DFT (r2SCAN) run on LaSm3N4 (Pm-3m, cubic) finished: volume = 16.7 Å³ per atom
DFT (r2SCAN) run on Ta2VWC3 (Cm) finished: formation energy = -0.55 eV per atom
PET-OMat-S (machine-learned potential) run on LiErNiSn (F-43m, cubic) finished: lowest optical phonon at the zone centre (negative if imaginary) = 143.2 cm⁻¹
DFT (PBEsol) run on Nb4CrCN4 (I4mm) (remark: doubtful) finished: net magnetic moment = 0.22 μB per atom
evGW0@r2SCAN run on ordered GaTe0.5Se0.5 (P3m1, trigonal) finished: calculated smallest direct gap = 1.566 eV [expt.: GaTe0.5Se0.5 (alloy, monoclinic, C2/m): band gap = 1.8 eV (nanostructure, photoluminescence)]
DFT (PBEsol) run on CaCuFeGe2 (I-4m2), +2.4% biaxial strain in the (001) plane, other dimensions held (remark: not the ground state) finished: mean distance to the nearest neighbour = 2.581 Å, shortest distance from Ca to its first shell of neighbours = 3.216 Å, longest distance from Ca to its first shell of neighbours = 3.296 Å
DFT (LDA) run on La2CI2 (P-3m1, trigonal), on the lattice of Y2CI2 finished: density of states within about 0.2 eV of the Fermi level = 0.408 states/eV per atom
HISS run on CoCu2Al4 (C2/m, monoclinic), +3% biaxial strain in the (001) plane finished: volume = 13.4 Å³ per atom
DFT (r2SCAN) run on InGaPSb (P222_1, orthorhombic), +1% biaxial strain in the (001) plane finished: longest distance from Sb to its first shell of neighbours = 2.765 Å, strain normal to the (001) plane = -0.946 %
r2SCAN+D3(BJ) run on CS14 (R-3m, rhombohedral), at 2 GPa finished: hole mass (harmonic mean over directions) = 2.544 m_e
r2SCANh run on ordered InSe0.5S0.5 (P2_1/m, monoclinic) finished: calculated band gap = 1.50 eV
DFT (PBEsol) run on Hf6MnAsP (P-6, hexagonal), spins ferromagnetic finished: lattice constant a = 7.295 Å, lattice constant c = 3.484 Å, density = 12.74 g/cm³, mean distance to the nearest neighbour = 2.658 Å